DFT results

Task: estimate the r²SCAN result for CuInGeSe4 in I-4 (-2% biaxial strain in the (001) plane).
Answer: volume per atom 25.3 Å³/atom

Q: What does r2SCAN+rVV10 give for lanthanum yttrium oxide in No. 156?
A: The volume per atom is 14.9 Å³/atom.

Q: What does PW91 give for fcc Ir in Fm-3m?
A: The volume per atom is 14.5 Å³/atom.
When Ir (Fm-3m) is measured, the volume is 14.15 Å³/atom (diffraction).

Q: What does PBEsol give for ScAlN₂ in No. 166 (+1% uniaxial strain along [11-20])?
A: The volume per atom is 9.8 Å³/atom.